First-principles data

We ran r²SCAN on chalcopyrite MgSiAs₂ and found that its hole mass (harmonic mean over directions) is 0.259 m_e.

When monoclinic magnesium zinc sulfide (Mg₅ZnS₆) (C2/m) (ε = +2% along [100], all other strain components zero) is calculated with r²SCAN, the electron effective mass is 0.42 electron masses.

We ran PBE on rhombohedral Ba₂BiTaO₆ (biaxial ε∥ = +1%, (0001) plane) and found that its calculated smallest direct gap is 2.592 eV. When Ba2BiTaO6 (R-3) is measured, the band gap is 3.2 eV (film, 40 nm, optical absorption).

We ran PBE on a freestanding sheet of Hf4 S7 Se1 (remark: doubtful) and found that its electron affinity is 5.11 eV.

We ran PBE+D3(BJ) on orthorhombic nickel cadmium oxide (NiCdO₄) (Amm2) (at p = 10 GPa) and found that its density of states within about 0.2 eV of the Fermi level is 0.471 states/eV per atom, its spin polarisation near the Fermi level is -16.14 % and its largest spin moment on one atom is 0.149 μB.

We ran PBEsol on orthorhombic Ru₂RhCo intermetallic (Pmm2) (biaxial ε∥ = +2%, (001) plane) and found that its density of states within about 0.4 eV of the Fermi level is 1.228 states/eV per atom, its largest spin moment on one atom is 1.229 μB and its mean in-plane stress, positive in tension is 11.09 GPa.

When cubic ScCd₃Ag₄ intermetallic (Im3̄m) (at the lattice parameters of Mg₃ScAg₄) is calculated with vdW-DF-C09, the density of states at the Fermi level is 0.495 states/eV per atom.

We ran Buckingham (force field) on TiO₂(B) (biaxial ε∥ = -3%, (001) plane) and found that its volume is 11.4 Å³ per atom. In the lab, unstrained TiO2 (P42/mnm) shows a volume of 10.40 Å³/atom (diffraction).

We ran PBE on tetragonal cesium calcium tin bromide (Cs₂CaSnBr₆) (P4/mmm) (at p = 2 GPa) and found that its lattice constant a is 5.683 Å, its lattice constant c is 11.36 Å, its density is 4.090 g/cm³, its mean distance to the nearest neighbour is 3.058 Å, its shortest distance from Sn to its first shell of neighbours is 2.842 Å and its longest distance from Sn to its first shell of neighbours is 2.890 Å.

When HfTiO4 (Pc) (-0.8% biaxial strain in the (001) plane) is calculated with PET-OMat-S (machine-learned potential), the energy relative to the unstrained cell is 1.452 meV/atom and the mean in-plane stress, positive in tension is -2.642 GPa.

We ran LDA on TaTiO4 (P-421m) and found that its magnetic moment is 0.06 μB per atom.

When monoclinic Ge1 O6 Si2 (C2) (biaxial ε∥ = +2.4%, (001) plane) is calculated with PBEsol, the lattice constant a is 8.866 Å, the lattice constant b is 5.037 Å, the lattice constant c is 5.459 Å, the density is 3.062 g/cm³, the mean distance to the nearest neighbour is 1.636 Å and the shortest distance from Ge to its first shell of neighbours is 1.741 Å.

When monoclinic indium gallium aluminum nitride (In₂Ga₃Al₃N₈) (Pm) (+1.12% [001]/[010] shear strain) is calculated with HSE06@PBE, the calculated band gap is 2.10 eV.

When tetragonal barium zirconium titanium oxide (Ba₂ZrTiO₆) (P4/mmm) (+2.25% [001]/[100] shear strain) is calculated with rigid-ion Morse (force field), the energy relative to the unstrained cell is 2.202 meV/atom and the shear stress is 2.279 GPa.

We ran LDA on a sheet of ZrNBr (+1% biaxial strain in its plane) and found that its ionization energy is 6.66 eV.

We ran LDA on orthorhombic Ge2 S1 Se1 (Pmn2₁) and found that its electron effective mass is 0.28 electron masses.